First-principles data

ordered Sn0.25Ge0.75O2 (C2/m) (-0.5% [001] uniaxial strain) was studied in PET-OMat-S+D3(BJ) (machine-learned potential), where its volume equals 10.2 Å³/atom.
Within PBEsol, FePtPdNi (Pmmm) (ε_biax = -1.2% in the (100) plane) is found to have a volume of 12.9 Å³/atom.
Within PET-OMAD-S (machine-learned potential), ordered Zr0.5Ti0.5Se2 (P-4m2) (pressure: 2 GPa) is found to have a volume of 21.5 Å³/atom. Experiment gives Zr0.5Ti0.5Se2 (P2/m) at ambient pressure a volume of 23.13 Å³/atom (diffraction).
Sn3N2P2 (P21/m) was studied in PET-OMat-S (machine-learned potential), where its volume equals 22.3 Å³/atom.